Co2AlO4 [Fd-3m] by PET-OMat-S (machine-learned potential) -> atomic volume 10.0 Å³ per atom
SiC [R-3m] by SevenNet-0 (machine-learned potential) (remark: without LO-TO splitting) -> highest Γ-point phonon frequency 998 cm^-1 [experiment: SiC (3C (zinc blende), F-43m): highest zone-centre phonon 797.5 cm⁻¹ (292 K, FTIR reflectance)]
ZrPCl [P-4m2] by MACE-MPA-0 (machine-learned potential) (remark: without LO-TO splitting) -> highest Γ-point phonon frequency 349 cm^-1
Sc6TeSe5 [P3m1] by optB88-vdW (remark: without LO-TO splitting) -> highest Γ-point phonon frequency 284 cm^-1
NbZr2N3 [P-3m1] by LAK -> near-Fermi-level density of states (DOS, window half-width ≈ 0.2 eV) 0.350 states/eV per atom
tetragonal SrC2 [I4/mmm], -1.5% uniaxial strain along [110] by DFT-PBEsol (remark: without LO-TO splitting) -> highest Γ-point phonon frequency 1839 cm^-1 [experiment: unstrained SrC2 (I4/mmm): highest zone-centre phonon 1850 cm⁻¹ (powder)]
MoSnS4, sheet by DFT (LDA) -> workfunction 5.90 eV
L10 TiAl by DFT-r2SCAN (remark: without LO-TO splitting) -> highest Γ-point phonon frequency 316 cm^-1